{"compound": "Al12As9SbP2", "space_group": "Pm", "system": "-1.2% biaxial strain in the (010) plane", "method": "GGA-PBE", "a [Å]": 6.930, "cell parameter along the b axis [Å]": 8.172, "c-axis lattice parameter [Å]": 9.803, "mass density [g/cm³]": 3.535, "⟨dNN⟩ [Å]": 2.437, "shortest center-to-vertex distance in the P coordination polyhedron [Å]": 2.381}
{"compound": "Li3Br2I", "space_group": "I4/mmm", "method": "MACE-MPA-0 (machine-learned potential)", "ΔEf [eV atom⁻¹]": -1.53}
{"compound": "Zr₂NiZnAl₂", "space_group": "C2/m", "method": "GGA-PBE", "mean atomic volume [Å³/atom]": 17.0}
{"compound": "Fe₂Co₂Pd₃Ni", "space_group": "P2/m", "system": "-1.6% biaxial strain in the (001) plane", "method": "WC", "mean density of states in a window of roughly ±0.2 eV centred on EF [states/eV per atom]": 0.883, "spin polarization ratio near the Fermi energy [%]": -68.27, "largest on-site spin moment [μB]": 2.930}
{"compound": "GaP", "space_group": "I4mm", "system": "at 1.5 GPa", "method": "DFT-LDA", "theoretical band gap Eg [eV]": 0.00, "experiment": "GaP (phase not stated) at ambient pressure: band gap = 2.3 eV (indirect, approximate)"}
{"compound": "Cd2Zn3S3Se2", "space_group": "R3m", "method": "GGA-PBE", "direction-averaged hole mass mh (harmonic mean) [m_0]": 0.349}
{"compound": "hexagonal GaN", "system": "+2% biaxial strain in the (0001) plane", "method": "GGA-PBEsol", "conduction-band effective mass [m_0]": 0.14, "experiment": "unstrained GaN (P63mc): electron mass = 0.2 m_e"}
{"compound": "MoW", "space_group": "Cmmm", "method": "r2SCAN meta-GGA", "mean atomic volume [Å³/atom]": 15.8}
{"compound": "Sr₂TiSnO₆", "space_group": "P4/mmm", "system": "at 3 GPa", "method": "PET-OMAD-S (machine-learned potential)", "remark": "without LO-TO splitting", "highest phonon wavenumber at q = 0 (without LO–TO splitting) [cm-1]": 816}
{"compound": "Si₂CGe", "space_group": "P3m1", "system": "-1.2% uniaxial strain along [0001]", "method": "DFT-LDA", "mean atomic volume [Å³/atom]": 14.5}
{"compound": "MnB2", "space_group": "P6/mmm", "system": "-1.2% biaxial strain in the (11-20) plane", "method": "optB88-vdW", "remark": "not the ground state", "magnetic moment [μB/atom]": 0.58, "experiment": "unstrained MnB2 (AlB2 type, P6/mmm): saturation moment per atom = 0.0833 μB (bulk magnetic measurements)"}
{"compound": "wurtzite BP", "system": "+1% biaxial strain in the (0001) plane", "method": "HSE06@PBE", "theoretical minimum direct energy gap [eV]": 3.532, "experiment": "BP (F-43m): smallest direct gap = 4.25 eV (film, photo- and electroreflectance)"}
{"compound": "Sr₂TiNbO₆", "space_group": "P4/mmm", "method": "GGA-PBEsol", "a [Å]": 3.959, "c-axis lattice parameter [Å]": 7.919, "mass density [g/cm³]": 5.512, "⟨dNN⟩ [Å]": 2.121, "shortest center-to-vertex distance in the O coordination polyhedron [Å]": 1.964, "longest O bond length in the first coordination shell [Å]": 1.996}
{"compound": "Sc₂InN₃", "space_group": "P-3m1", "system": "on the lattice of Sc2GaN3", "method": "GGA-PBE", "average electronic part of the relative permittivity": 9.158, "mean long-wavelength refractive index": 3.026, "optical anisotropy Δn (ne − no)": -0.109}
{"compound": "AuBi", "space_group": "P3m1", "system": "on the lattice of AuIn", "method": "GGA-PBE", "mean density of states in a window of roughly ±0.4 eV centred on EF [states/eV per atom]": 0.461}
{"compound": "Ga₂AlNAs₂", "space_group": "P3m1", "method": "r2SCAN+D3(BJ)", "theoretical band gap Eg [eV]": 0.00}
{"compound": "Y₂Sc₃In₂N₇", "space_group": "R3m", "system": "-1% biaxial strain in the (0001) plane", "method": "GGA-PBEsol", "mean atomic volume [Å³/atom]": 12.3}
{"compound": "PdNi₃Ge₄", "space_group": "Pm", "system": "-2.25% uniaxial strain along [001], other dimensions held", "method": "GGA-PBEsol", "mean density of states in a window of roughly ±0.2 eV centred on EF [states/eV per atom]": 0.275, "E(ε) − E(0) [meV/atom]": 4.871, "σ_uniaxial (tensile > 0) [GPa]": -4.916}
{"compound": "In₂Ga₃AlSb₆", "space_group": "Pmm2", "system": "-2.4% biaxial strain in the (100) plane", "method": "GGA-PBEsol", "mean atomic volume [Å³/atom]": 29.8}
{"compound": "Mg₄SSeTe₂", "space_group": "Pm", "system": "at 1.5 GPa", "method": "GW (G0W0 from PBE)", "theoretical minimum direct energy gap [eV]": 3.169}
{"compound": "NaBaBi", "space_group": "P-62m", "system": "+2.25% biaxial strain in the (0001) plane, other dimensions held", "method": "r2SCAN meta-GGA", "theoretical band gap Eg [eV]": 0.72}
{"compound": "Ta4NbC5", "space_group": "R-3m", "method": "GGA-PBEsol", "mean density of states in a window of roughly ±0.2 eV centred on EF [states/eV per atom]": 0.354}
{"compound": "Se₅S", "space_group": "C2", "method": "PBE+D3(BJ)", "ΔEf [eV atom⁻¹]": 0.00}
{"compound": "NaCl-type BaS", "system": "+1.5% biaxial strain in the (001) plane", "method": "SevenNet-l3i5 (machine-learned potential)", "E(ε) − E(0) [meV/atom]": 3.921, "mean in-plane stress σ∥ (positive = tensile) [GPa]": 1.190}